How well do first-principles methods describe C6H3Cl2NO2 (P21/m)?

Volume: lab: 13.26 Å³/atom (293 K, diffraction) | calculated: HSE06+D3(BJ) 12.95 Å³/atom; r2SCAN+D4 12.57 Å³/atom; r2SCAN+D3(BJ) 12.47 Å³/atom; rVV10 12.35 Å³/atom; PET-OMat-S+D3(BJ) (machine-learned potential) 12.58 Å³/atom